TiRu2IrAl2 in Cmmm / r2SCAN+SOC / ΔHf: -0.93 eV/atom
Lu2SbTe in P4/mmm / PET-OMAD-S (machine-learned potential) / frequency of the lowest Γ-point optical mode (negative values denote imaginary frequencies): -64.29 cm⁻¹
AlVO4 in F-43m, external pressure of 1.5 GPa / GW (G₀W₀@PBE) / theoretical Eg^dir: 6.838 eV
NbRu2Ga in Fm-3m, cell parameters taken from VRu2Ga / LDA (remark: without LO-TO splitting) / highest optical phonon frequency at Γ: 283 cm⁻¹
SbVO4 in I41/amd / DD-RSH-CAM / theoretical bandgap: 2.94 eV
ordered Sc0.8In0.2N in I4/m / HSE06 / ΔHf: -1.60 eV/atom
Co2ZrSi2 in Fmmm / PBEsol+DMFT / maximum long-time d-shell magnetic moment in the paramagnetic phase: 0.122 μ_B / highest instantaneous on-site magnetic moment of the d electrons: 1.354 μ_B / quasiparticle mass enhancement: 1.232
Ag2CdGeSe4 in I-42m, on the lattice of Ag2CdSnSe4 / r²SCAN / mean nearest-neighbor separation: 2.527 Å / mean bond length between the Ge site and its 4 nearest neighbours: 2.417 Å
8H-ZnS in P63mc / PBEsol (remark: without LO-TO splitting) / highest optical phonon frequency at Γ: 339 cm⁻¹ [expt.: ZnS (F-43m): highest zone-centre phonon 278 cm⁻¹ (at 16 K, by Raman scattering)]
Y2TiAl9 in P-3m1 / PET-OMAD-S (machine-learned potential) / volume per atom: 17.7 Å³ per atom
SiAsS in P-1 / rVV10 / G_VRH: 12.30 GPa / modulus of elasticity (Hill average): 31.72 GPa / Poisson's ratio (Voigt–Reuss–Hill average): 0.289 / directionally averaged hole effective mass (harmonic mean): 1.395 mₑ
In2GaAlP4 in Cm / LDA / theoretical Eg^dir: 1.124 eV